Computed values

ordered YSc$_{0.5}$In$_{0.5}$N$_{2}$ (Cmmm); DFT (PBEsol); volume: 13.2 Å³/atom
HfZrTiSeS5 (Cm); r²SCAN+D3(BJ); volume: 22.0 Å³/atom
intermetallic Au$_{2}$Ni$_{3}$Sn$_{2}$ (R$\bar{3}$m); DFT (r2SCAN); volume: 15.7 Å³/atom
Ti4GaO2S (P-6m2); hybrid DFT (HSE06); volume: 12.2 Å³/atom
ZrV2C2 (Immm); DFT (PBEsol); volume: 12.0 Å³/atom
intermetallic Sc$_{2}$RuIn (P4/mmm); BLYP; volume: 20.6 Å³/atom; vs experiment: volume = 19.23 Å³/atom (293 K, diffraction)
Se4 Te2 Zr3 (P$\bar{3}$m1); r²SCAN+rVV10; volume: 27.4 Å³/atom
CuPdP (F-43m); DFT (r2SCAN); volume: 14.5 Å³/atom
intermetallic NbW$_{2}$ (Cmme); LAK; volume: 17.0 Å³/atom
CaMn2As2 (P-3m1); TM (remark: not the ground state); volume: 18.7 Å³/atom
chalcopyrite MgSiP2 (I-42d), +1% uniaxial strain along [100]; MS-PBEl; volume: 21.2 Å³/atom; vs experiment: unstrained MgSiP2 (I-42d): volume = 20.65 Å³/atom (diffraction)
intermetallic SrPdSn$_{3}$ (Fmm2); optB88-vdW; volume: 27.9 Å³/atom; vs experiment: SrPdSn3 (I4mm): volume = 25.77 Å³/atom (diffraction)
rubidium sodium cadmium selenide (RbNaCdSe$_{2}$) (I$\bar{4}$m2); PBEsol+D3; volume: 28.2 Å³/atom
beryllium copper bromide (BeCu$_{2}$Br$_{4}$) (I$\bar{4}$2m); M06-SX; volume: 23.7 Å³/atom
intermetallic Ru$_{2}$RhAl$_{3}$ (P4/mmm); optB88-vdW; volume: 13.5 Å³/atom
lead cadmium tin telluride (Pb$_{2}$CdSnTe$_{4}$) (P2/m); SevenNet-0 (machine-learned potential); volume: 33.0 Å³/atom
ordered Sc$_{0.25}$Al$_{0.75}$N (Amm2); PET-OMat-S+D3(BJ) (machine-learned potential); volume: 11.8 Å³/atom
cadmium tin selenide (Cd$_{3}$SnSe$_{4}$) (I$\bar{4}$2m), -2% axial strain in the [100] direction; hybrid DFT (HSE06); volume: 31.1 Å³/atom
Al2 Si1 Sn1 Sr1 (P3m1); DFT (r2SCAN); volume: 25.2 Å³/atom
intermetallic TiMoZnAl (Pmmm); SevenNet-0 (machine-learned potential); volume: 15.2 Å³/atom
ordered W$_{0.25}$Mo$_{0.75}$Se$_{2}$ (P$\bar{6}$m2), +0.75% axial strain in the [11$\bar{2}$0] direction; HSE06+D3(BJ); volume: 18.9 Å³/atom
rubidium lithium cadmium selenide (RbLiCdSe$_{2}$) (I$\bar{4}$m2); DFT (PBEsol); volume: 26.1 Å³/atom
chalcopyrite CdGeAs2 (I-42d); SOGGA; volume: 24.7 Å³/atom
Be3 Hg1 S3 Se1 (R3m); PET-MAD-S 1.6+D3(BJ) (machine-learned potential); volume: 17.1 Å³/atom